Relaxed structures from a DFT study of interstitial Ag in PbZrO3 (Pbam)

They can include metastable forms and reference structures, such as a clean host or a free molecule. Learned potentials proposed many of the starting structures, and made any amorphous part.

A periodic cell (AgO48Pb16Zr16, charge +1), relaxed in r2SCAN:
81
Lattice="-5.9157 0 8.2202 5.9157 0 8.2202 0 11.8259 0" pbc="T T T"
O -0.144 8.973 1.732
O 0.222 2.823 1.878
Zr 1.441 4.502 2.011
Zr -1.419 7.405 2.053
O -0.017 5.907 2.168
O -0.023 11.811 2.404
O -1.384 1.84 4.098
Pb 0.949 1.831 4.094
O 1.625 4.165 4.095
Pb -1.799 4.482 4.059
Pb 1.807 7.383 4.136
O -1.608 7.765 4.1
O 1.286 9.94 4.101
Pb -1.154 10.446 4.126
O 0.008 0.009 5.793
O -2.917 5.899 5.762
O 2.994 5.904 5.799
O 0.056 5.97 6.03
O -2.909 11.798 6.027
Zr -1.54 1.465 6.179
Zr 1.459 4.492 6.178
Zr -1.408 7.396 6.151
Zr 1.472 10.319 6.198
Zr -4.34 10.369 6.183
O 0.192 2.847 6.315
O 2.989 11.813 6.274
O -2.784 3.069 6.433
O 3.14 3.067 6.398
O -3.142 8.713 6.412
O 2.769 8.72 6.381
O -0.189 9.019 6.442
Pb 1.288 1.509 8.116
Pb 4.663 10.312 8.13
O 4.787 1.147 8.228
O -1.129 1.157 8.19
Pb -1.714 4.396 8.194
Pb 4.206 4.385 8.204
O -4.098 4.793 8.206
O 1.806 4.792 8.215
O -1.769 7.031 8.205
O 4.141 7.029 8.212
Pb -4.169 7.437 8.213
Pb 1.756 7.43 8.217
O -4.751 10.682 8.19
O 1.159 10.679 8.228
Pb -4.64 1.502 8.272
Pb -1.256 10.32 8.304
O 0.227 2.81 9.979
O 3.183 3.118 10.012
O -3.104 8.766 10.019
O 2.826 8.767 9.97
O -2.957 0.023 10.144
O -2.715 3.13 10.066
O -0.157 8.984 10.108
Zr -1.439 1.505 10.221
Zr 4.378 1.457 10.235
Zr -1.42 7.335 10.237
Zr -4.448 10.316 10.227
Zr 1.58 10.362 10.236
Zr 1.445 4.43 10.264
O 2.949 0.029 10.39
O -0.028 5.851 10.393
O 0.03 -0.001 10.622
O -2.968 5.942 10.623
O 2.95 5.935 10.656
Pb 1.191 1.377 12.289
O -1.245 1.891 12.319
O 1.646 4.068 12.318
Pb -1.77 4.425 12.257
O -1.588 7.67 12.322
Pb -0.91 9.988 12.319
O 1.423 9.992 12.319
Ag -2.943 11.817 12.318
Pb 1.831 7.33 12.365
O 0.067 0.027 14.024
O 0.064 5.931 14.251
Zr -1.438 1.51 14.407
Zr 1.454 4.42 14.365
Zr -1.407 7.322 14.405
O -0.185 9.008 14.536
O 0.174 2.862 14.689

A periodic cell (AgO48Pb16Zr16, charge +3), relaxed in r2SCAN:
81
Lattice="-5.9157 0 8.2202 5.9157 0 8.2202 0 11.8259 0" pbc="T T T"
O 0.126 2.922 1.887
O -0.273 9.117 1.881
Zr 1.442 4.592 2.1
Zr -1.443 7.403 2.058
O 0.057 6.015 2.189
O 0.112 0.113 2.301
O -1.421 1.776 4.125
O 1.64 4.163 4.133
Pb -1.777 4.4 4.076
O -1.605 7.794 4.114
O 1.283 9.995 4.11
Pb 1.827 7.44 4.182
Pb -1.149 10.248 4.187
Pb 1.326 1.569 4.784
O -2.876 5.848 5.805
O 3.034 5.877 5.831
O 0.004 0.011 5.907
O 2.898 0.019 6.046
Zr -1.562 1.445 6.149
O 0.05 5.985 6.078
Zr -4.395 10.252 6.141
O -2.996 11.81 6.11
Zr 4.36 1.457 6.167
Zr 1.427 4.53 6.186
Zr -1.437 7.375 6.154
Zr 1.523 10.304 6.188
O 3.072 3.049 6.343
O 2.729 8.676 6.336
O -0.255 9.072 6.338
O 0.185 2.836 6.381
O -2.851 3.03 6.447
O -3.163 8.678 6.367
Pb -4.609 1.353 7.536
O -1.169 1.153 8.225
O 4.674 1.207 8.208
Pb 4.179 4.336 8.209
Pb -1.802 4.421 8.154
O -4.13 4.83 8.222
O 1.818 4.796 8.232
O -1.787 7.043 8.22
O 4.15 7.082 8.225
Pb -4.181 7.396 8.196
Pb 1.737 7.411 8.239
Pb -1.224 10.328 8.208
Pb 4.694 10.382 8.209
O -4.733 10.561 8.207
O 1.178 10.616 8.224
Pb 1.223 1.47 8.295
O 3.134 3.093 10.039
O -2.933 2.933 10.051
O 0.155 2.868 10.075
O -3.167 8.673 10.093
O 2.728 8.675 10.074
O -0.25 9.065 10.11
Ag -4.374 1.505 10.261
Zr -1.39 1.453 10.281
Zr 4.33 1.465 10.289
Zr 1.447 4.477 10.282
Zr -1.4 7.357 10.266
Zr -4.42 10.222 10.255
Zr 1.551 10.325 10.267
O -2.985 0.014 10.368
O 0.124 6.016 10.426
O 2.991 11.782 10.365
O 0.067 0.042 10.562
O -2.834 5.815 10.613
O 3.027 5.89 10.665
Pb 1.178 1.511 12.274
O -1.332 1.776 12.322
O 1.678 4.084 12.322
Pb 1.776 7.344 12.281
O -1.632 7.759 12.329
O 1.282 10.008 12.319
Pb -1.149 10.189 12.289
Pb -1.783 4.429 12.431
O 0.098 0.111 14.147
O 0.073 5.997 14.214
Zr 1.428 4.49 14.362
Zr -1.411 7.383 14.411
O 0.105 2.916 14.495
O -0.262 9.088 14.531

A periodic cell (AgO48Pb16Zr16, charge +3, atomic moments summing to 1.8 μB), relaxed in r2SCAN:
81
Lattice="-5.9157 0 8.2202 5.9157 0 8.2202 0 11.8259 0" pbc="T T T"
O 0.044 3.001 1.863
O -0.247 9.082 1.85
Zr 1.434 4.555 2.086
Zr -1.43 7.395 2.052
O 0.08 6.025 2.209
O 0.027 0.025 2.333
O -1.433 1.793 4.141
O 1.649 4.106 4.125
Pb -1.759 4.424 4.057
Pb 1.813 7.425 4.143
O -1.613 7.775 4.109
O 1.285 9.985 4.106
Pb -1.142 10.277 4.128
Pb 1.254 1.571 4.726
O -0.019 0.011 5.842
O -2.869 5.835 5.811
O 3.018 5.887 5.804
O 2.825 0.087 5.985
O 0.059 5.983 6.039
Zr 4.332 1.462 6.144
Zr -4.408 10.233 6.139
O -3.038 0.018 6.185
Zr -1.579 1.446 6.178
Zr 1.44 4.534 6.186
Zr -1.426 7.375 6.156
Zr 1.509 10.292 6.182
O 0.2 2.808 6.336
O 3.081 3.054 6.342
O -0.233 9.062 6.349
O -3.15 8.689 6.377
O 2.75 8.705 6.355
O -2.9 2.98 6.531
Pb -4.677 1.311 7.55
O -1.138 1.145 8.225
O 4.698 1.184 8.195
Pb 4.195 4.325 8.232
Pb -1.797 4.397 8.203
O 1.796 4.793 8.227
O -4.12 4.852 8.232
O -1.774 7.058 8.225
O 4.138 7.074 8.223
Pb -4.178 7.394 8.219
Pb 1.742 7.409 8.233
Pb -1.242 10.323 8.219
Pb 4.695 10.364 8.249
O -4.741 10.631 8.214
O 1.179 10.642 8.217
Pb 1.252 1.472 8.326
O -2.824 3.027 10.039
O 3.106 3.066 10.021
O 0.174 2.851 10.078
O -3.175 8.669 10.089
O 2.727 8.676 10.082
O -0.262 9.089 10.126
Ag -4.356 1.503 10.235
Zr -1.418 1.45 10.278
Zr 4.362 1.47 10.296
Zr 1.444 4.464 10.283
Zr -1.403 7.358 10.269
Zr -4.398 10.258 10.266
Zr 1.552 10.34 10.261
O 0.116 6.01 10.432
O -2.881 11.74 10.366
O 2.98 11.803 10.354
O 0.092 0.065 10.576
O -2.856 5.849 10.649
O 3.033 5.873 10.658
Pb 1.193 1.501 12.25
Pb -1.158 10.202 12.244
O -1.315 1.786 12.326
O 1.677 4.077 12.335
Pb 1.794 7.353 12.265
O -1.617 7.78 12.333
O 1.299 10.027 12.323
Pb -1.787 4.435 12.386
O 0.102 0.126 14.16
O 0.061 5.979 14.226
Zr 1.438 4.501 14.368
Zr -1.413 7.383 14.404
O 0.126 2.89 14.566
O -0.234 9.069 14.573

A periodic cell (AgO48Pb16Zr16, charge -1), relaxed in r2SCAN with forces of up to 0.10 eV/Å left:
81
Lattice="-5.9157 0 8.2202 5.9157 0 8.2202 0 11.8259 0" pbc="T T T"
O -0.118 8.945 1.709
O 0.236 2.817 1.963
Zr 1.443 4.482 2.011
Zr -1.408 7.407 2.04
Zr 1.508 10.357 2.118
O 0.001 5.916 2.192
O -0.07 11.772 2.411
O -1.477 1.786 4.094
Pb 0.972 1.768 4.104
O 1.722 4.163 4.093
Pb -1.801 4.455 4.061
Pb 1.776 7.372 4.125
O -1.624 7.792 4.101
O 0.959 9.68 4.099
Pb -1.243 10.362 4.134
O -2.915 5.927 5.746
O -0.022 11.815 5.788
O 3.044 5.842 5.883
O 0.075 5.983 6.012
Zr 1.524 10.364 6.079
O -2.963 0.049 6.248
Zr -1.518 1.481 6.179
Zr 4.451 1.466 6.218
O 0.184 2.861 6.21
Zr 1.458 4.469 6.178
Zr -1.396 7.401 6.163
Zr -4.346 10.392 6.181
O 2.768 8.722 6.342
O -2.759 3.11 6.432
O 3.122 3.055 6.446
O -3.123 8.747 6.437
O -0.177 9.007 6.465
O 2.895 0.131 6.605
Pb 1.441 1.36 8.124
O 4.869 1.249 8.24
O -1.06 1.268 8.178
Pb -1.736 4.391 8.213
Pb 4.188 4.37 8.159
O -4.127 4.784 8.195
O 1.778 4.787 8.223
O -1.755 7.045 8.202
O 4.15 7.03 8.217
Pb -4.18 7.497 8.235
Pb 1.748 7.486 8.195
Pb -1.204 10.313 8.242
Pb 4.703 10.313 8.183
O -4.763 10.684 8.229
O 1.139 10.676 8.19
Pb -4.507 1.381 8.282
O -3.075 0.193 9.872
O 2.853 8.805 9.938
O -2.715 3.138 10.025
O 3.211 3.155 10.009
O -0.11 8.94 10.041
O -3.103 8.771 10.06
O 2.876 0.122 10.163
Zr -1.465 1.471 10.18
Zr 4.402 1.468 10.235
O 0.2 2.838 10.212
Zr -1.413 7.325 10.24
Zr 1.569 10.376 10.241
Zr 1.449 4.431 10.258
O 0.008 5.881 10.412
O -2.934 5.905 10.542
O -0.026 11.794 10.585
O 2.947 5.965 10.677
Pb -1.769 4.363 12.25
Pb 1.112 1.46 12.266
O -1.394 1.801 12.317
O 1.733 4.075 12.318
O -1.643 7.622 12.325
Pb -0.922 9.942 12.336
O 1.71 10.181 12.315
Ag -2.899 11.711 12.308
Pb 1.853 7.348 12.374
O 0.004 11.81 14.053
O 0.1 5.963 14.228
Zr 1.448 4.414 14.367
Zr -1.404 7.305 14.404
O 0.127 2.9 14.472
O -0.15 8.968 14.599

A periodic cell (AgO48Pb16Zr16, charge -3), relaxed in r2SCAN with forces of up to 0.14 eV/Å left:
81
Lattice="-5.9157 0 8.2202 5.9157 0 8.2202 0 11.8259 0" pbc="T T T"
O -0.003 0.005 1.69
O 0.183 2.85 1.897
Zr 1.422 4.47 2.025
O -0.249 9.022 2.002
Zr -1.496 1.458 2.147
O -0.002 5.932 2.25
O -0.799 1.382 4.115
Pb 1.48 1.653 4.141
O 1.625 4.066 4.109
Pb -1.793 4.54 4.136
Pb 1.767 7.309 4.094
O -1.665 7.74 4.105
Pb -1.389 10.125 4.101
O 1.021 10.447 4.116
O 2.91 5.938 5.738
O -2.961 5.903 5.751
O -0.039 5.898 5.944
O -2.994 0.016 6.099
Zr -1.497 1.458 6.082
Zr 1.499 10.374 6.139
O 2.925 0.033 6.155
Zr 4.409 1.501 6.211
O -2.751 3.149 6.214
Zr 1.418 4.487 6.197
Zr -1.469 7.369 6.188
O 2.757 8.726 6.23
O -0.222 9.003 6.218
O 0.216 2.827 6.298
O 3.165 3.173 6.285
O -3.17 8.694 6.362
O -0.015 0 6.547
Pb -4.705 1.432 8.243
Pb 1.215 1.443 8.198
O -1.548 1.687 8.167
Pb -1.732 4.127 8.191
O -4.139 4.638 8.222
O 1.767 4.65 8.215
O -1.747 7.162 8.215
O 4.142 7.189 8.218
Pb -4.234 7.717 8.189
Pb 1.71 7.715 8.218
O -4.541 10.142 8.222
O 1.372 10.117 8.232
Pb -1.176 10.396 8.181
O 4.361 1.67 8.277
Pb 4.19 4.136 8.265
Pb 4.761 10.39 8.258
O -0.019 0.036 9.69
O 0.146 2.877 10.029
O 2.69 8.655 10.105
Zr -1.485 1.493 10.249
O 3.149 3.138 10.206
O -2.759 3.151 10.158
Zr -1.445 7.319 10.239
Zr 4.449 7.361 10.248
O -3.218 8.656 10.156
O -0.268 9.017 10.205
O 2.923 0.001 10.347
Zr 1.411 4.462 10.258
Zr -4.403 10.365 10.314
O -2.944 11.821 10.269
O 0.012 5.928 10.351
Zr 1.419 10.37 10.385
O -2.98 5.916 10.707
O 2.977 5.89 10.685
Pb 2.04 1.719 12.318
O -1.689 1.791 12.336
O 1.53 4.103 12.33
Pb -1.801 4.356 12.341
Pb 1.753 7.439 12.299
O -1.552 7.657 12.328
O 1.978 9.827 12.333
Pb -1.82 10.014 12.253
Ag -0.012 0.097 12.373
O -0.038 5.88 14.31
Zr 1.438 10.357 14.284
Zr 1.4 4.462 14.403
Zr -1.436 7.339 14.401
O -0.18 8.953 14.508
O 0.149 2.864 14.645
O -0.028 0.027 14.94

A periodic cell (AgO48Pb16Zr16, charge -2, atomic moments summing to 0.6 μB), relaxed in r2SCAN with forces of up to 0.21 eV/Å left:
81
Lattice="-5.9157 0 8.2202 5.9157 0 8.2202 0 11.8259 0" pbc="T T T"
O -0.02 11.824 1.663
O 0.21 2.815 1.933
Zr 1.421 4.464 2.021
Zr -1.459 7.366 2.028
O -0.237 9.019 2.039
Zr -1.482 1.438 2.092
O -0.013 5.914 2.244
O -0.951 1.399 4.113
Pb 1.379 1.695 4.15
O 1.621 4.09 4.109
Pb -1.747 4.555 4.13
Pb 1.744 7.3 4.094
O -1.675 7.723 4.107
Pb -1.352 10.097 4.106
O 1.179 10.455 4.109
O -2.946 5.894 5.774
O 2.892 5.952 5.781
O -0.042 5.893 5.961
O -3.012 0.033 6.119
Zr -1.486 1.435 6.136
O 2.921 0.041 6.218
Zr 4.385 1.505 6.206
O -2.746 3.128 6.153
Zr 1.419 4.482 6.203
Zr -1.462 7.373 6.187
O 2.757 8.745 6.218
O -0.222 9.011 6.168
Zr 1.494 10.386 6.158
O 0.24 2.793 6.259
O 3.188 3.2 6.257
O -3.191 8.67 6.345
O -0.025 11.817 6.556
Pb -4.682 1.466 8.173
O -1.551 1.732 8.182
Pb -1.742 4.147 8.202
O -4.13 4.57 8.216
O 1.773 4.587 8.222
O -1.74 7.235 8.222
O 4.162 7.237 8.214
Pb -4.195 7.708 8.212
Pb 1.727 7.701 8.221
O -4.583 10.093 8.195
O 1.327 10.079 8.248
Pb -1.166 10.367 8.233
Pb 4.756 10.355 8.193
Pb 1.249 1.453 8.253
O 4.365 1.726 8.261
Pb 4.181 4.162 8.256
O -0.03 0.033 9.681
O 0.175 2.835 10.09
O 2.693 8.649 10.108
O -2.731 3.178 10.186
Zr -1.443 7.307 10.248
O -3.188 8.719 10.216
O -2.945 11.817 10.236
O 2.902 0.028 10.32
Zr -1.508 1.49 10.252
O 3.159 3.124 10.268
Zr 1.416 4.469 10.267
O 0.008 5.923 10.308
O -0.269 9.034 10.313
Zr -4.426 10.396 10.28
Zr 1.446 10.368 10.388
O -3.005 5.939 10.653
O 2.982 5.885 10.666
O -1.716 1.769 12.337
Pb 1.984 1.82 12.312
O 1.473 4.159 12.331
Pb -1.814 4.329 12.336
Pb 1.775 7.451 12.306
O -1.583 7.577 12.328
O 2.033 9.831 12.331
Pb -1.747 9.895 12.278
Ag -0.04 0.097 12.37
Zr 1.462 10.353 14.275
Zr 1.409 4.474 14.392
O -0.028 5.891 14.354
Zr -1.441 7.322 14.401
O -0.223 9 14.38
O 0.177 2.833 14.591
O -0.042 0.025 14.94

A periodic cell (AgO48Pb16Zr16, atomic moments summing to 0.7 μB), relaxed in r2SCAN:
81
Lattice="-5.9157 0 8.2202 5.9157 0 8.2202 0 11.8259 0" pbc="T T T"
O -0.126 8.956 1.714
O 0.238 2.812 1.934
Zr 1.444 4.489 2.009
Zr -1.41 7.406 2.047
O -0.01 5.906 2.176
O -0.06 11.784 2.399
O -1.429 1.806 4.097
Pb 0.96 1.798 4.098
O 1.683 4.15 4.095
Pb -1.801 4.473 4.062
Pb 1.798 7.374 4.139
O -1.606 7.783 4.1
O 1.115 9.832 4.1
Pb -1.193 10.399 4.126
O -2.921 5.923 5.749
O 3.01 5.877 5.831
O -0.024 11.814 5.794
O 0.061 5.967 6.022
O -2.958 0.034 6.178
Zr -1.529 1.474 6.18
O 0.207 2.838 6.25
Zr 1.459 4.476 6.182
Zr -1.401 7.398 6.157
Zr 1.491 10.339 6.153
Zr -4.344 10.381 6.179
O -2.754 3.106 6.432
O 3.143 3.072 6.429
O -3.124 8.739 6.433
O 2.772 8.727 6.358
O 2.901 0.086 6.455
O -0.177 9.005 6.461
Pb 1.381 1.416 8.097
O -1.077 1.218 8.183
O 4.839 1.204 8.236
Pb -1.721 4.394 8.204
Pb 4.201 4.381 8.189
O -4.109 4.791 8.199
O 1.795 4.791 8.221
O -1.764 7.031 8.204
O 4.144 7.026 8.213
Pb -4.171 7.462 8.221
Pb 1.755 7.452 8.214
Pb 4.68 10.314 8.152
O -4.773 10.691 8.207
O 1.137 10.687 8.209
Pb -4.556 1.424 8.301
Pb -1.242 10.319 8.278
O 2.847 8.792 9.948
O -3.047 0.124 9.976
O -2.715 3.133 10.029
O 3.208 3.15 10.01
O -3.097 8.778 10.032
O 0.223 2.811 10.128
O -0.125 8.954 10.071
O 2.886 0.103 10.244
Zr -1.45 1.489 10.196
Zr 4.388 1.464 10.236
Zr -1.414 7.329 10.24
Zr 1.573 10.37 10.238
Zr 1.449 4.426 10.264
Zr -4.429 10.336 10.269
O -0.004 5.869 10.4
O -2.952 5.921 10.589
O -0.021 11.792 10.607
O 2.948 5.958 10.669
Pb 1.139 1.419 12.272
O -1.35 1.83 12.319
O 1.702 4.07 12.319
Pb -1.778 4.398 12.265
O -1.627 7.637 12.322
Pb -0.914 9.964 12.326
O 1.592 10.102 12.316
Ag -2.905 11.763 12.321
Pb 1.842 7.343 12.366
O 0.011 11.813 14.034
O 0.077 5.938 14.238
Zr -1.442 1.494 14.431
Zr 1.455 4.415 14.367
Zr -1.402 7.314 14.403
O 0.165 2.868 14.555
O -0.158 8.978 14.569

A periodic cell (AgO48Pb16Zr16, charge +2, atomic moments summing to 0.9 μB), relaxed in r2SCAN:
81
Lattice="-5.9157 0 8.2202 5.9157 0 8.2202 0 11.8259 0" pbc="T T T"
O -0.158 8.982 1.729
O 0.24 2.802 1.895
Zr -1.422 7.396 2.057
O -0.011 5.903 2.174
O -0.017 11.813 2.417
Pb 0.94 1.817 4.099
O -1.352 1.855 4.098
O 1.622 4.11 4.096
Pb -1.788 4.489 4.061
Pb 1.796 7.381 4.133
O -1.605 7.756 4.1
O 1.329 9.967 4.1
Pb -1.173 10.456 4.125
O 0.011 0.011 5.78
O -2.919 5.9 5.773
O 2.992 5.904 5.751
O 0.059 5.965 6.022
O -2.913 11.802 5.987
Zr -1.411 7.389 6.147
Zr -1.543 1.464 6.181
Zr 1.465 4.49 6.179
Zr 1.449 10.295 6.206
Zr -4.34 10.371 6.183
O 2.988 11.813 6.196
O 0.212 2.827 6.299
O -2.777 3.07 6.426
O 3.155 3.076 6.41
O -3.146 8.717 6.404
O 2.757 8.713 6.391
O -0.201 9.025 6.444
Pb 1.296 1.515 8.101
Pb 4.659 10.305 8.119
O -1.138 1.141 8.189
O 4.779 1.133 8.229
Pb -1.71 4.405 8.181
Pb 4.209 4.394 8.223
O -4.095 4.795 8.21
O 1.811 4.795 8.211
O -1.775 7.029 8.207
O 4.136 7.03 8.208
Pb -4.172 7.431 8.193
Pb 1.752 7.425 8.233
O -4.741 10.697 8.188
O 1.17 10.691 8.229
Pb -4.629 1.513 8.29
Pb -1.26 10.313 8.315
O 0.24 2.802 9.975
O -2.708 3.129 10.045
O 3.185 3.114 10.017
O -3.118 8.755 10.007
O 2.819 8.765 9.981
O -0.175 9.001 10.12
O -2.952 0.018 10.222
Zr -1.412 1.532 10.211
Zr 4.377 1.455 10.234
Zr -4.466 4.497 10.232
Zr -1.428 7.337 10.238
Zr -4.469 10.292 10.218
Zr 1.58 10.363 10.236
Zr 1.449 4.439 10.27
O 2.949 0.028 10.432
O -0.03 5.856 10.397
O 2.951 5.934 10.644
O 0.025 11.821 10.637
O -2.963 5.934 10.668
Ag -2.939 0 12.319
Pb 1.209 1.369 12.291
O -1.291 1.862 12.319
O 1.642 4.075 12.318
Pb -1.762 4.434 12.268
O -1.587 7.721 12.321
Pb -0.903 10.008 12.318
O 1.389 9.977 12.319
Pb 1.823 7.332 12.362
O 0.057 0.02 14.006
O 0.053 5.93 14.245
Zr -1.412 1.536 14.418
Zr 1.458 4.43 14.362
Zr -1.415 7.327 14.403
O -0.203 9.027 14.52
O 0.192 2.85 14.693

A periodic cell (AgO48Pb16Zr16, charge -5), relaxed in r2SCAN:
81
Lattice="-5.9157 0 8.2202 5.9157 0 8.2202 0 11.8259 0" pbc="T T T"
O -0.206 9.088 1.71
O -0.213 3.204 1.988
Zr -1.404 7.364 2.047
Zr -1.432 1.419 2.122
Zr 1.491 4.498 2.118
Zr 1.44 10.403 2.095
O 0.177 6.147 2.167
O -0.016 11.794 2.903
Pb -1.442 4.234 4.024
Pb 1.815 7.469 4.042
O -1.528 7.667 4.101
O 1.374 9.935 4.139
Pb 1.265 1.49 4.249
O -1.169 1.885 4.206
O 1.092 4.298 4.167
Pb -1.278 10.387 4.32
O -2.979 3.043 5.768
O 0.137 0.116 5.896
O 3.073 5.832 5.879
O -2.83 11.72 5.868
O 2.942 2.905 5.972
O -2.885 5.891 5.95
O 3.066 11.74 6.008
O -3.233 8.684 6.118
Zr 1.566 4.45 6.162
O 0.171 6.092 6.203
Zr -1.396 7.339 6.153
Zr 1.546 10.317 6.165
Zr -1.591 1.507 6.27
O 2.725 8.643 6.27
O -0.251 9.111 6.292
O -0.014 2.996 6.601
Pb -5.277 0.635 8.217
O -0.994 0.797 8.219
O 4.296 1.727 8.214
Ag -3.396 2.491 8.222
Pb 4.649 4.14 8.213
Pb -1.236 4.295 8.213
O -4.544 4.564 8.219
O 1.83 4.687 8.216
O 4.164 7.124 8.218
Pb 1.771 7.249 8.213
O -1.756 7.492 8.217
Pb -4.17 7.701 8.205
O -4.017 10.239 8.218
Pb -1.344 10.211 8.217
Pb 4.458 10.253 8.223
O 1.292 10.557 8.217
Pb 1.23 1.355 8.269
O -0.019 3.003 9.829
O -0.259 9.123 10.148
Zr -1.599 1.511 10.169
O 0.166 6.089 10.222
O 2.716 8.631 10.167
Zr 1.569 4.454 10.275
Zr -1.399 7.338 10.28
O -3.228 8.683 10.32
Zr 1.548 10.313 10.271
O 2.918 2.882 10.443
O 3.084 11.725 10.41
O 0.184 0.158 10.51
O 3.084 5.821 10.548
O -2.882 5.886 10.497
O -2.816 11.712 10.568
O -2.99 3.036 10.706
Pb -1.293 10.359 12.128
Pb 1.268 1.491 12.199
O -1.158 1.884 12.227
O 1.108 4.299 12.269
O -1.516 7.674 12.334
O 1.371 9.942 12.295
Pb -1.455 4.228 12.414
Pb 1.823 7.48 12.393
O -0.029 11.788 13.527
Zr -1.431 1.418 14.31
Zr 1.491 4.5 14.313
O 0.17 6.142 14.28
Zr 1.434 10.412 14.344
O -0.198 3.191 14.45
Zr -1.407 7.365 14.386
O -0.205 9.086 14.724

A periodic cell (AgO48Pb16Zr16, charge -4, atomic moments summing to 0.6 μB), relaxed in r2SCAN with forces of up to 0.11 eV/Å left:
81
Lattice="-5.9157 0 8.2202 5.9157 0 8.2202 0 11.8259 0" pbc="T T T"
O -0.015 0.002 1.692
O 0.197 2.839 1.876
Zr 1.439 4.468 2.024
O -0.225 9.005 1.972
Zr -1.512 1.471 2.13
O -0.007 5.915 2.266
O -0.845 1.439 4.11
Pb 1.481 1.646 4.14
O 1.602 4.048 4.106
Pb -1.79 4.538 4.115
Pb 1.779 7.291 4.102
O -1.653 7.755 4.11
Pb -1.442 10.136 4.103
O 0.912 10.456 4.107
O -2.961 5.91 5.731
O 2.934 5.914 5.708
O -0.019 5.903 5.951
Zr -1.511 1.464 6.091
Zr 1.536 10.347 6.094
O -2.958 11.793 6.14
O 2.873 0.104 6.21
O -2.738 3.166 6.203
Zr 1.442 4.473 6.194
Zr -1.463 7.357 6.193
O -0.219 8.997 6.248
O 0.216 2.824 6.32
O 3.17 3.162 6.282
O 2.713 8.64 6.27
O -3.175 8.687 6.323
O -0.013 11.822 6.522
Pb 1.293 1.392 8.103
Pb -1.204 10.408 8.102
O -1.582 1.683 8.167
Pb -1.694 4.107 8.219
Pb 4.225 4.106 8.223
O -4.138 4.651 8.22
O 1.765 4.653 8.217
O -1.763 7.158 8.216
O 4.159 7.153 8.223
Pb -4.244 7.729 8.188
O 1.456 10.141 8.184
Pb -4.626 1.395 8.339
O 4.321 1.677 8.27
Pb 1.67 7.723 8.251
O -4.457 10.14 8.253
Pb 4.7 10.414 8.34
O -0.01 0.015 9.602
O 0.128 2.897 10.019
O 2.744 8.69 10.111
O -0.129 8.904 10.058
O -3.037 0.1 10.224
O -2.741 3.164 10.156
O 3.178 3.173 10.226
Zr -1.434 7.349 10.249
Zr 4.453 7.355 10.244
O -3.2 8.65 10.18
Zr -1.444 1.47 10.255
Zr 1.412 4.466 10.252
Zr -4.381 10.355 10.34
Zr 1.414 10.365 10.318
O 2.962 11.788 10.297
O -0.027 5.893 10.388
O -2.982 5.918 10.728
O 2.954 5.914 10.707
Ag -0.02 0.045 12.328
Pb 1.989 1.703 12.322
O -1.771 1.81 12.329
O 1.516 4.066 12.33
Pb -1.774 4.325 12.324
Pb 1.751 7.482 12.333
O -1.559 7.758 12.33
O 1.861 9.9 12.33
Pb -1.923 10.115 12.342
O -0.023 5.895 14.274
Zr 1.408 10.37 14.341
Zr -1.445 1.473 14.405
Zr 1.41 4.465 14.407
Zr -1.436 7.349 14.411
O 0.123 2.899 14.649
O -0.134 8.906 14.599
O -0.013 0.015 15.063

A periodic cell (AgO48Pb16Zr16, charge +3), relaxed in r2SCAN with forces of up to 0.10 eV/Å left:
81
Lattice="-5.9157 0 8.2202 5.9157 0 8.2202 0 11.8259 0" pbc="T T T"
O -0.238 9.046 1.765
O 0.227 2.796 1.939
Zr 1.457 4.492 2.029
Zr 1.417 10.28 2.014
Zr -1.433 7.387 2.063
O 0.028 5.945 2.207
O 0.014 0.051 2.491
Ag 2.945 0.036 4.109
Pb 0.86 1.775 4.112
O -1.364 1.884 4.109
O 1.621 3.993 4.109
Pb -1.804 4.502 4.111
Pb 1.743 7.39 4.102
O -1.624 7.747 4.109
O 1.29 9.947 4.109
Pb -1.211 10.431 4.106
O 0.008 0.049 5.729
O 2.956 5.916 5.713
O -2.953 5.917 5.807
O 0.024 5.944 6.009
O -2.955 11.821 5.989
O 2.945 0.024 6.154
Zr -1.579 1.463 6.205
Zr 1.455 4.495 6.188
Zr -1.435 7.389 6.154
Zr 1.417 10.28 6.203
Zr -4.363 10.372 6.203
O 0.225 2.799 6.277
O -2.773 3.094 6.422
O 3.177 3.111 6.429
O -3.16 8.736 6.408
O 2.74 8.738 6.415
O -0.237 9.043 6.456
Pb 1.285 1.519 8.096
Pb 4.622 10.307 8.109
O -1.151 1.127 8.196
O 4.764 1.126 8.241
Pb -1.726 4.41 8.184
O -4.122 4.802 8.226
O 1.796 4.807 8.21
O -1.802 7.045 8.224
O 4.115 7.05 8.214
Pb -4.192 7.423 8.176
O -4.77 10.706 8.206
O 1.147 10.706 8.231
Pb -4.627 1.522 8.342
Pb 4.191 4.412 8.252
Pb 1.723 7.424 8.261
Pb -1.292 10.309 8.327
O 0.214 2.826 9.961
O -2.744 3.104 10.001
O 3.14 3.092 10.011
O -3.18 8.732 10.027
O 2.753 8.732 10.035
O -0.235 9.04 10.143
Zr 4.34 1.466 10.232
Zr -1.411 1.56 10.226
Zr 1.557 10.375 10.234
O -2.966 0.019 10.285
Zr 1.434 4.45 10.283
Zr -1.452 7.343 10.253
O -0.013 5.908 10.409
O 2.968 11.817 10.448
O 2.964 5.917 10.631
O -2.954 5.908 10.724
O 0.009 11.823 10.674
Pb 1.196 1.393 12.33
O -1.287 1.894 12.328
O 1.62 4.093 12.328
Pb -1.741 4.449 12.336
Pb 1.805 7.36 12.324
O -1.606 7.801 12.328
O 1.337 9.968 12.328
Pb -0.911 10.057 12.324
O 0.005 11.822 13.98
O -0.018 5.906 14.249
Zr -1.41 1.561 14.432
Zr 1.433 4.452 14.374
Zr -1.454 7.347 14.404
O -0.236 9.043 14.514
O 0.216 2.824 14.694
